First-principles data

We ran PBE0@PBE on gallium aluminum antimonide (Ga2AlSb3) [Imm2] (external pressure of 1.5 GPa) and found that its theoretical minimum direct band gap is 1.644 eV. When Cu3Au-type PtCu3 is calculated with DFT (r2SCAN), the density of electronic states g(E) within roughly 0.2 eV on either side of the Fermi level is 0.404 states/eV per atom. We ran DFT (PBEsol) on ordered BaZr0.5Ti0.5O3 [P4/mmm] and found that its heat of formation is -3.3 eV per atom. We ran DFT (PBEsol) on strontium hafnium titanium oxide (Sr3HfTi2O9) [P4/mmm] and found that its hole effective mass (harmonic mean over directions) is 1.402 m0. When niobium zirconium nitride (NbZr5N6) [C2/m] is calculated with DFT (PBE), the average nearest-neighbor distance at the 6-coordinate Nb site is 2.284 Å. We ran DFT (PBEsol) on nickel cobalt boride (NiCoB2) [P2_1/m] ([100] axis strained uniaxially by -0.5%) and found that its theoretical band gap is 0.0 eV. When ordered CuIn0.5Al0.5O2 [P-3m1] is calculated with RPBE, the heat of formation is -1.3 eV per atom. We ran GFN1-xTB (tight binding) on ordered W0.75Mo0.25S2 [Imm2] (+2% strain along the [100] axis, no transverse cell relaxation) and found that its electron band mass is 0.77 m0. When the Fe-Ni compound FeNi2 [I4/mmm] is calculated with DFT (r2SCAN), the mean atomic volume is 11 Å³/atom. When palladium manganese nickel oxide (Pd2MnNiO4) [C2/m] is calculated with DFT (PBEsol) (remark: doubtful: it includes the strain energy of another functional's geometry), the heat of formation is -1.0 eV per atom. When Y2TaNbO8 [C2] (+0.75% biaxial strain in the (010) plane) is calculated with DFT (PBE), the mean atomic volume is 13 Å³/atom. We ran DFT (LDA) on CsPbBr2Cl [P4/mmm] (-2% equibiaxial strain in (110)) and found that its E_strain is 3.972 meV/atom and its mean in-plane stress (negative in compression) is -0.890 GPa. We ran MACE-MPA-0 (machine-learned potential) on the Cu-In-Sn compound Cu4In7Sn [P-43m] and found that its mean atomic volume is 22 Å³/atom. We ran PET-MAD-S 1.6 (machine-learned potential) on In2PAs [R3m] and found that its heat of formation is -0.4 eV per atom. We ran rSCAN on AlB5N3As3 [Cm] and found that its theoretical band gap is 0.0 eV. When Ge3Si [P-6m2] (+1% uniaxial strain along [0001]) is calculated with GFN1-xTB (tight binding), the lowest optical phonon frequency at Γ (imaginary shown as negative) is 44.40 cm⁻¹. When tetragonal SrC2 [I4/mmm] is calculated with HSE06@PBE, the theoretical minimum direct band gap is 3.758 eV. When ordered Cs0.5Rb0.5I [P4/mmm] is calculated with AM05, the heat of formation is -1.5 eV per atom. We ran SevenNet-0 (machine-learned potential) on YbZrS2F2 [P4mm] (remark: without LO-TO splitting) and found that its top zone-centre optical mode is 415 cm⁻¹. We ran DFT (r2SCAN) on zirconium cadmium phosphide (Zr2CdP2) [P4mm] (external pressure of 10 GPa) and found that its density of electronic states g(E) within roughly 0.2 eV on either side of the Fermi level is 0.533 states/eV per atom. We ran PET-MAD-S 1.6 (machine-learned potential) on yttrium niobium oxide (YNbO4) [P-4m2] and found that its mean atomic volume is 11 Å³/atom. Experiment gives YNbO4 (C2/c) a volume of 12.22 Å³/atom (diffraction). We ran SevenNet-l3i5 (machine-learned potential) on lead zirconium tin oxide (Pb2ZrSnO6) [P4/mmm] and found that its heat of formation is -1.9 eV per atom. When CsMn2P2 [I4/mmm] is calculated with DFT (LDA) (remark: doubtful: the run may have ended in a false, metastable or unconverged electronic or spin state), the heat of formation is -0.5 eV per atom. When In2Al4N5P [P3m1] (-0.5% biaxial strain in the (0001) plane) is calculated with DFT (PBEsol), the a is 3.335 Å, the lattice parameter c is 16.64 Å, the crystallographic density Dx is 4.541 g/cm^3, the mean NN distance is 1.955 Å, the d_min(Al–first shell) is 1.863 Å and the longest Al–neighbour distance in the first coordination sphere is 2.003 Å. We ran DFT (PBE) on YSc2AlN4 [I-4m2] (+0.75% uniaxial strain along [100]) and found that its E_strain is 0.533 meV/atom and its uniaxial stress (+ tensile, − compressive) is 2.037 GPa. When the La-Rh compound La3Rh2 [R-3] is calculated with BLYP, the density of electronic states g(E) within roughly 0.4 eV on either side of the Fermi level is 0.884 states/eV per atom. We ran PBE+U on V7FeO12F4 [Amm2] and found that its net spin moment is 0.6 Bohr magnetons per atom. When ordered PtPdGe0.5Si1.5 [Pm] is calculated with vdW-DF (remark: doubtful: it includes the strain energy of another functional's geometry), the heat of formation is -0.4 eV per atom. We ran DFT (PBEsol) on rock-salt SrS [Fm-3m] (at 6 GPa) and found that its theoretical band gap is 2.1 eV. Measurements on SrS (Fm-3m) at ambient pressure find a band gap of 4.32 eV (an indirect gap, at an unstated temperature). We ran GFN1-xTB (tight binding) on ordered Si0.5Ge0.5 [P2_1/m] (-1.2% equibiaxial strain in (001)) and found that its mean atomic volume is 23 Å³/atom. When ordered AlAs0.5Sb0.5 [R3m] (shear strain of +4.5% between the [1-100] and [0001] directions) is calculated with HSE06@PBE, the theoretical minimum direct band gap is 0.929 eV. When the Ni-Mn-Tl compound Ni2MnTl [Fm-3m] is calculated with DFT (r2SCAN), the net spin moment is 1.2 Bohr magnetons per atom.